DFT results

Ba3CaFe2O9 (space group P-3m1) by DFT (r2SCAN) (remark: without LO-TO splitting) => highest zone-center phonon frequency 744 cm⁻¹
InAlPAs (space group Cm) by DFT (PBEsol) (remark: without LO-TO splitting) => highest zone-center phonon frequency 409 cm⁻¹
ZrSiSb2 (space group Amm2, orthorhombic) by DFT (PBEsol) (remark: without LO-TO splitting) => highest zone-center phonon frequency 349 cm⁻¹
anatase titania (space group I4_1/amd, tetragonal) by PET-OMAD-S (machine-learned potential) (remark: without LO-TO splitting) => highest zone-center phonon frequency 612 cm⁻¹ [observed: highest zone-centre phonon 639 cm⁻¹ (anatase, powder, Raman)]